Calculated properties

PET-OMat-S (machine-learned potential) gives Co7 Rh1 (P-6m2) ((11-20) biaxial strain, ε = +1.2%) a volume of 11.5 Å³ per atom. vdW-DF3-opt1 predicts that C1 N2 Sc6 (C2/m) has a volume of 16.0 Å³ per atom. mBEEF gives As2 Co1 Rh1 (P21/m) a volume of 13.9 Å³ per atom. PBEsol predicts that Ge6 O8 Si1 (F-43m) has a volume of 15.8 Å³ per atom. PBEsol gives La4 O1 Pb2 (I4/mmm) (-3.6% [100] uniaxial strain) a volume of 28.9 Å³ per atom. r2SCAN gives N1 O3 Zr6 (R32) (R32 ordered phase, 50% dissimilar pairs) a volume of 14.4 Å³ per atom. r²SCAN+SOC gives Al1 N2 Nb3 (P63/mmc) a volume of 13.1 Å³ per atom. PET-MAD-S 1.6 (machine-learned potential) gives As1 Ca1 In1 S1 (R3m) a volume of 30.0 Å³ per atom. optB86b-vdW gives Au1 Ca1 Ga1 La1 (F-43m) a volume of 25.1 Å³ per atom. PBEsol predicts that Al2 Cu1 Ti2 (R3m) (+2% [0001] uniaxial strain) has a volume of 15.6 Å³ per atom. r2SCAN predicts that B3 Ga2 N5 (Cm) has a volume of 7.9 Å³ per atom. PBEsol predicts that O9 Pb1 Sn2 Sr3 (P-3m1) (external pressure of 4 GPa) has a volume of 13.6 Å³ per atom. MACE-MPA-0 (machine-learned potential) predicts that CdMnS2 (Cm) (+0.5% biaxial strain in the (100) plane) has a volume of 24.4 Å³ per atom. PBEsol gives InBi (P4/nmm) (+2.4% biaxial strain in the (110) plane) (remark: doubtful: it relaxed to a cell whose proportions differ from the given one's by over 8%) a volume of 30.2 Å³ per atom. When unstrained InBi (P4/nmm) is measured, the volume is 29.88 Å³/atom (diffraction). HSE06 predicts that Al2 La1 Lu1 O6 (P-3m1) (external pressure of 5 GPa) has a volume of 12.1 Å³ per atom. r2SCAN gives Ba2 H1 O3 V1 (Immm) a volume of 14.9 Å³ per atom. r²SCAN+D3(BJ)-ATM gives O4 Sn2 Ti1 (P42/mbc) a volume of 15.2 Å³ per atom. PBEsol gives Al1 Ga4 N8 Sc1 Y2 (Amm2) (-3% [001] uniaxial strain) a volume of 12.9 Å³ per atom. PBEsol gives NiSi2 (Fm-3m) a volume of 13.1 Å³ per atom. Measurements on it find a volume of 13.17 Å³/atom (diffraction). r2SCAN gives Ag3 Cu8 (C2/m) a volume of 13.1 Å³ per atom. vdW-DF2 predicts that Li7Cu (Fmmm) has a volume of 17.1 Å³ per atom. PBEsol predicts that K2 O9 Ti4 (C2/m) (external pressure of 4 GPa) has a volume of 12.5 Å³ per atom. PBEsol predicts that Mg1 Pb5 Se3 Te3 (P3m1) has a volume of 29.5 Å³ per atom. r2SCAN gives W (I4/mmm) a volume of 16.3 Å³ per atom. Measurements on W (Im-3m) find a volume of 15.85 Å³/atom (298 K, diffraction). PET-MAD-S 1.6 (machine-learned potential) predicts that Cu4 Pd1 (P42/m) ((001) biaxial strain, ε = -1.2%) has a volume of 12.1 Å³ per atom. Experiment gives unstrained Cu4 Pd1 (P42/m) a volume of 12.44 Å³/atom (diffraction). PBEsol predicts that MgPb4S3Se2 (I4/mmm) has a volume of 25.6 Å³ per atom. SevenNet-l3i5+D3(BJ) (machine-learned potential) predicts that C6 N4 (P21/c) ((010) biaxial strain, ε = +1.6%) has a volume of 15.8 Å³ per atom. r²SCAN+D3(BJ) predicts that Nb3VO10 (Pm) has a volume of 12.2 Å³ per atom. r2SCAN predicts that C1 N3 Ti2 Zr2 (R-3m) has a volume of 11.1 Å³ per atom. PET-OMat-S+D3(BJ) (machine-learned potential) gives In3AlN3As (Pm) a volume of 17.0 Å³ per atom. r2SCAN gives Ba2 Ir1 La1 O6 (C2/m) ((001) biaxial strain, ε = -0.5%) a volume of 15.7 Å³ per atom. BEEF-vdW predicts that As3 Sb1 Se2 Te4 (Pm) has a volume of 30.1 Å³ per atom.